Calculated properties

KFeO2 (Pbca); r2SCAN+U; atomic volume: 16 Å3/atom; vs expt.: volume 15.55 Å³/atom (diffraction)
Be2(BO3)F (R32); the Bethe-Salpeter equation (on r2SCAN's bands); BSE binding energy of the lowest singlet exciton: 1.350 eV; splitting between the lowest singlet and the lowest bright exciton: 0.000 meV; splitting between the lowest singlet and the first non-dark singlet: 0.000 meV; total oscillator strength density of the lowest-lying bright exciton: 0.33 per nm³; oscillator strength of the first bright exciton along its strongest polarization direction: 0.5 per nm³; singlet–triplet energy gap ΔE_ST: 702.4 meV
Si(CN2)2 (P-4n2); r2SCAN meta-GGA; mass per unit volume: 1.46 g/cm^3; ΔE vs. competing phases: 214 meV per atom; crystal binding energy relative to isolated atoms: 5.80 eV per atom
Ba3Ti2O6(O2) (Cm); r2SCAN meta-GGA; magnetic moment: 0.0 μB/atom
Nb5Ir5Ga3As2 (I-4m2); r2SCAN meta-GGA; magnetic moment: 0.0 μB/atom
CsTiF4 (P4/nmm); r2SCAN meta-GGA; formation energy from the elements: -3.5 eV per atom
YThCo4B4 (P4/mmm); r2SCAN meta-GGA; magnetic moment: 0.0 μB/atom
MoN (P-6m2), without spin polarization; r2SCAN meta-GGA; mass per unit volume: 9.12 g/cm^3; crystal binding energy relative to isolated atoms: 5.69 eV per atom; electronic DOS g(E_F): 0.368 per eV per atom; vs expt.: MoN (phase not stated): density 9180 kg/m³
orthorhombic Ca2Si; LAK; calculated E_g: 0.7 eV; vs expt.: band gap 0.9 eV (298 K, from conductivity slope or optical absorption edge, not stated which)
Tl3GaCl5 (P321); GGA-PBE; atomic volume: 33 Å3/atom
PdGeF8 (Imm2); r2SCAN meta-GGA; magnetic moment: 0.0 μB/atom
CsFeCu3As2 (P-3m1); r2SCAN+rVV10 (remark: the magnetic order is undecided); magnetic moment: 0.4 μB/atom
NaCl-type TmN; GGA-PBE; mass per unit volume: 10.92 g/cm^3; ΔE vs. competing phases: -1367 meV per atom; vs expt.: density 10.78 g/cm³ (X-ray density)
Ni2Fe(CN)6 (P-31m); r2SCAN+rVV10; magnetic moment: 0.3 μB/atom
MnCr(BO3)2 (P-1); GGA-PBE; maximum local magnetic moment: 3.29 μB; μ_0M: 0.00 T; energy advantage of parallel spin alignment over the best alternative arrangement: -26 meV per magnetic atom
MoP2O7 (P21); r2SCAN+U; atomic volume: 14 Å3/atom; vs expt.: MoP2O7 (Pa-3): volume 12.53 Å³/atom (diffraction)